Calculated properties

formula & symmetry & case & functional & remark & result & experiment \\
\hline
HfTi2Nb4Mo & C2/m & (10-1) surface & r²SCAN & - & specific surface energy 2.28 J/m2 & - \\
MgH2 & Pa-3 & - & HSEsol & - & E$_{f}$ -0.23 eV atom⁻¹ & MgH2 (P42/mnm): formation enthalpy -74 kJ/mol (from hydrogen-saturated metal and H2 gas, van't Hoff plot) \\
(NO)(PF6) & I213 & - & r2SCAN+rVV10 & - & energy relative to competing phases -38 meV per atom & - \\
N$_{10}$Nb$_{2}$Sc$_{7}$Zr & No. 166 & - & r²SCAN & - & density ρ 5.44 g/cm^3; energy relative to competing phases 17 meV per atom; energy of cohesion 6.76 eV atom⁻¹; Fermi-level density of states 0.07 per eV per atom & - \\
Ga$_{3}$In$_{2}$NO$_{6}$ & No. 51 & - & r²SCAN & - & net magnetization 0.00 μB per atom & - \\
CaCo$_{4}$N$_{4}$Sr$_{3}$ & No. 47 & temperature: 300 & Boltzmann equation in r2SCAN & - & mean fractional phonon linewidth ⟨Γ/ω⟩ at room temperature from r²SCAN 1.2 %; fractional contribution of intermode tunnelling to κ$_{ph}$ at room temperature from the phonon Boltzmann equation in r2SCAN 1.65 % & - \\
BRu$_{2}$ & No. 136 & - & HSE & - & density ρ 9.50 g/cm^3; energy relative to competing phases 406 meV per atom & - \\
B$_{2}$Mg$_{2}$Si & No. 187 & - & r²SCAN & - & density ρ 2.55 g/cm^3; energy relative to competing phases 140 meV per atom; energy of cohesion 4.13 eV atom⁻¹; Fermi-level density of states 0.20 per eV per atom & - \\
BaCsO$_{20}$Rb$_{5}$Si$_{8}$ & No. 1 & - & HSE & - & calculated smallest valence-to-conduction band separation at the same k-point 5.97 eV; bandgap calculated with spin–orbit coupling (SOC) 5.92 eV & - \\
HfSnO4 & Pmmm & (110) surface & r²SCAN & - & specific surface energy 1.47 J/m2 & - \\
lithium hexafluorostannate & No. 162 & element: Sn & r2SCAN, harmonic & - & RMS displacement of Sn along one axis at 298 K (r2SCAN) 0.072 angstrom & - \\
Al$_{4}$C$_{4}$Sc & No. 164 & - & r²SCAN & - & net magnetization 0.00 μB per atom & - \\
FeSbTe & No. 14 & (11$\bar{1}$) surface & r²SCAN & - & WF 4.75 eV & - \\
Ge$_{3}$N$_{4}$Na & No. 41 & - & r2SCAN+rVV10 & - & incompressibility 146 GPa & - \\
Se$_{4}$SiSn & No. 82 & - & r²SCAN & - & E$_{f}$ -0.46 eV atom⁻¹ & - \\
ZnAl2SnSb4 & I-42m & temperature: 300 & derived from AMSET without the carriers' screening of phonons (r2SCAN's bands fitted to HSE06's, with spin-orbit coupling), and from the phonons' Boltzmann equation (r2SCAN) & - & peak p-type ZT at 600 K with the lattice thermal conductivity scaled from 300 K 0.23 & - \\
scandium monogermanide & No. 62 & - & r²SCAN & - & incompressibility 98 GPa & - \\
MnTiGeO5 & P-1 & - & r2SCAN+U & - & density ρ 4.53 g/cm^3; energy relative to competing phases 39 meV per atom & - \\
AgCuO$_{4}$Rh$_{2}$ & No. 166 & - & r²SCAN & - & E$_{f}$ -0.76 eV atom⁻¹ & - \\
zirconium diiodide & No. 194 & - & HSE06+D3 & - & atomic volume 28.4 Å^3/atom & ZrI2 (P21/m): volume 31.61 Å³/atom (diffraction) \\
NiCu7 & Fm-3m & - & linear response in r2SCAN & - & total EPC strength 0.09 & - \\
B$_{3}$F$_{10}$NO & No. 1 & - & BSE on r2SCAN & - & O K-edge XLD 15.35 Mb; energy of the first O K-edge peak below the conduction band minimum (BSE) 8.5 eV & - \\
Ba$_{5}$La$_{3}$O$_{15}$TaZn$_{3}$ & No. 186 & - & r²SCAN & - & incompressibility 100 GPa & - \\
Bi$_{2}$Ca$_{2}$O$_{12}$Ta$_{2}$Ti & No. 1 & - & r2SCAN with the gap of HSE06, with independent particles & - & imaginary part of the film's refractive index at 365 nm 0.00; film n at 365 nm 2.37 & - \\
Co$_{2}$O$_{6}$Ti & No. 14 & - & r²SCAN & - & max. atomic moment 0.57 Bohr magnetons; μ_0M_s 0.28 T; magnitude of the spin polarisation P at the Fermi energy 100 %; energy of the lowest non-ferromagnetic order relative to the ferromagnetic state 5 meV per magnetic atom & - \\
BiLa$_{6}$Mg$_{23}$ & No. 225 & - & r²SCAN & - & incompressibility 40 GPa & - \\
KCd2AlTe4 & I-42m & - & r2SCAN+rVV10 & without LO-TO splitting & ω$_{max}$(Γ) 330 cm^-1 & - \\
Ca$_{2}$N$_{4}$Y$_{3}$ & No. 166 & spin-orbit: if heavy & r²SCAN & - & ρ$_{ph}$(300 K) along the best-conducting direction (r2SCAN, SOC-corrected where applicable) 8.37 μΩ cm; ratio of worst-direction to best-direction resistivity in r2SCAN, after any SOC correction 225.16; electrical resistivity due to phonon scattering at 77 K in the Ziman approximation, using r2SCAN with any correction for spin-orbit interaction 0.85 μΩ cm; relative increase in electron-phonon resistivity with temperature at room temperature in r²SCAN (spin-orbit correction included, if any) 0.429 % per K; electron transport relaxation time τ$_{tr}$ at room temperature (Drude model, r2SCAN, incl. any SOC correction) 108.7 fs; unscreened free-carrier plasma energy (r2SCAN meta-GGA, any SOC correction included) 1.90 eV & - \\
Pd6PbSn & P4/mmm & - & r²SCAN & - & E$_{f}$ -0.41 eV atom⁻¹ & - \\
SrCa3Al3Si5 & Pmm2 & - & r²SCAN & - & superconducting gap variation over the Fermi surface (r2SCAN) 76 %; intrinsic coherence length ξ$_{0}$ from r²SCAN 88 nm; intrinsic London penetration depth calculated with r²SCAN 74 nm; electron–phonon coupling constant times mean square phonon energy in r2SCAN 273 meV²; logarithmic average phonon frequency ω$_{log}$ in r2SCAN 10.9 meV & - \\
Ni2Cu2H3 & Cmmm & - & r²SCAN & - & atomic volume 7.2 Å^3/atom & - \\
MoSi$_{4}$W & No. 123 & gap: HSE06, wavelength: 365, period: 100, width: 30, height: 150 & an index that was given by hand & with an index that was given by hand & wire-grid polarisation extinction ratio for 365 nm light 53.4 dB; pass-axis transmittance of the wire grid at 365 nm 58 %; film n at 365 nm 4.00; imaginary part of the film's refractive index at 365 nm 2.75 & - \\